ordered Sn0.5625Si0.4375 (space group P3m1), -0.75% equibiaxial strain in (0001); GFN1-xTB (tight binding); average volume per atom 27.9 Å³/atom
orthorhombic germanium(II) sulfide (space group Pnma), +1.8% shear deformation between [100] and [010]; HSE06; theoretical lowest direct band-gap energy E_dir 1.723 eV; vs measured: unstrained GeS (Pnma): smallest direct gap 1.6 eV (single crystal, room-temperature absorption)
PdN2F14 (space group I4/m), +3% equibiaxial strain in (001); rev-vdW-DF2; average volume per atom 13.3 Å³/atom
Li2MnCl4 (lithium manganese chloride) (space group I-42m); PBEsol; G_Hill 5.10 GPa; modulus of elasticity (Hill average) 13.47 GPa; elastic stiffness constant C11 14.58 GPa; elastic stiffness constant C12 9.58 GPa; elastic stiffness constant C13 11.84 GPa; elastic stiffness constant C33 19.41 GPa
Fe-Pt-Zn compound FePt4Zn (space group P4/mmm), ε_biax = -4.5% in the (001) plane, all other strains zero; PET-OMat-S (machine-learned potential); energy difference ΔE with respect to the unstrained lattice 67.61 meV/atom; mean biaxial stress (tension positive) -21.87 GPa
MnPdO4 (manganese palladium oxide) (space group P21/c); HSE06; theoretical E_gap 1.48 eV
Hg4SSe2Te (space group R3m); r²SCAN; average volume per atom 30.2 Å³/atom
Ba2Ni2Pd2Sb3 (barium nickel palladium antimonide) (space group I-4m2), using the Ba2Pt2Pd2Sb3 cell parameters; PET-OMat-S (machine-learned potential); elastic stiffness constant C44 24.34 GPa; polycrystalline Poisson's ratio ν (Hill average) 0.305; polycrystalline P-wave velocity 3.383 km s⁻¹; speed of sound (shear waves, polycrystal) 1.792 km s⁻¹; Debye temperature from elastic wave velocities 200.9 K
BaSrSnS4 (barium strontium tin sulfide) (space group P21/m); PBEsol0; theoretical E_gap 4.02 eV
W-Pt-Ga compound WPt6Ga (space group P4/mmm); HSE03; DOS within ~0.2 eV of EF 0.469 states/eV per atom
RuPt6Ni (space group P4/mmm), on the lattice of RuIr6Ni; LDA (VWN); DOS within ~0.2 eV of EF 1.554 states/eV per atom
W-Pd-Au compound WPd2Au (space group R-3m); HSE06; heat of formation -0.01 eV per atom